Simulation summary

r2SCAN+U predicts that F$_{18}$Fe$_{7}$Na$_{2}$ (#1) has a volume of 12.6 Å³ per atom.
DFT-r2SCAN predicts that CsScCl3 (P63/mmc) has a volume of 29.2 Å³ per atom. In experiments on it, the volume is 28.28 Å³/atom (diffraction).
r2SCAN+rVV10 predicts that CsCaCl3 (R-3c) has a volume of 30.9 Å³ per atom.
r2SCAN+rVV10 gives BrCNO (#8) a volume of 18.2 Å³ per atom.
r2SCAN+rVV10 gives TiSnF8 (Pc) a volume of 12.8 Å³ per atom.
r2SCAN+U gives UWO5 (P2221) a volume of 14.0 Å³ per atom.
DFT-PBEsol gives LaPd2Al3 (P6/mmm) a volume of 18.2 Å³ per atom. In experiments on LaPd2Al3 (P6/mmm), the volume is 18.51 Å³/atom (diffraction).
DFT-PBE gives FeNb$_{2}$P$_{3}$ (#167) a volume of 15.0 Å³ per atom.